At the DFT (LDA) level, hcp Cd (remark: without LO-TO splitting) shows a highest optical phonon frequency at Γ of 96 cm⁻¹.

According to PET-MAD-S 1.6 (machine-learned potential), hexagonal NaBa6Sc (space group P-6m2, #187) (remark: without LO-TO splitting) has a highest optical phonon frequency at Γ of 110 cm⁻¹.

At the PET-OMat-S+D3(BJ) (machine-learned potential) level, trigonal In3GaSe3S (space group P3m1, #156) ((0001) in-plane biaxial strain of -3%) (remark: without LO-TO splitting) shows a highest optical phonon frequency at Γ of 293 cm⁻¹.

When unstrained CdTe (F-43m) is measured, the highest zone-centre phonon is 141 cm⁻¹ (Raman scattering). According to DFT (PBE), CdTe (uniaxial strain ε = +0.8% along [001]) (remark: without LO-TO splitting) has a highest optical phonon frequency at Γ of 131 cm⁻¹.

According to PET-OMat-S (machine-learned potential), hexagonal Li6CTe (space group P-6m2, #187) (remark: without LO-TO splitting) has a highest optical phonon frequency at Γ of 559 cm⁻¹.

According to MACE-MPA-0 (machine-learned potential), orthorhombic TiSi (space group Cmmm, #65) (uniaxial strain ε = -1.2% along [001]) (remark: without LO-TO splitting) has a highest optical phonon frequency at Γ of 385 cm⁻¹.

According to DFT (PBEsol), cubic WSe3 (space group Pm-3m, #221) (remark: without LO-TO splitting) has a highest optical phonon frequency at Γ of 249 cm⁻¹.

Measurements on Zr0.5Ti0.5O2 (alloy, Pbcn) find a highest zone-centre phonon of 799 cm⁻¹ (Raman spectroscopy). According to DFT (PBE), tetragonal ordered Zr0.5Ti0.5O2 (space group P-421m, #113) (remark: without LO-TO splitting) has a highest optical phonon frequency at Γ of 760 cm⁻¹.

At the DFT (PBEsol) level, tetragonal Hf2Au (space group I4/mmm, #139) ((001) in-plane biaxial strain of -1.5%) (remark: without LO-TO splitting) shows a highest optical phonon frequency at Γ of 167 cm⁻¹.

In experiments on unstrained MgS (Fm-3m), the highest zone-centre phonon is 240 cm⁻¹ (infrared spectroscopy). According to DFT (PBEsol), niningerite (MgS) (ε_biax = +2% in the (001) plane, all other strains zero) (remark: without LO-TO splitting) has a highest optical phonon frequency at Γ of 248 cm⁻¹.

At the GFN1-xTB (tight binding) level, orthorhombic SnSi2Ge3 (space group Imm2, #44) (uniaxial strain ε = +1% along [001]) (remark: without LO-TO splitting) shows a highest optical phonon frequency at Γ of 349 cm⁻¹.

Measurements on Si3N4 (P63/m) at ambient pressure find a highest zone-centre phonon of 1047 cm⁻¹ (Raman). At the GFN1-xTB (tight binding) level, willemite-II Si3N4 (external pressure of 12 GPa) (remark: without LO-TO splitting) shows a highest optical phonon frequency at Γ of 818 cm⁻¹.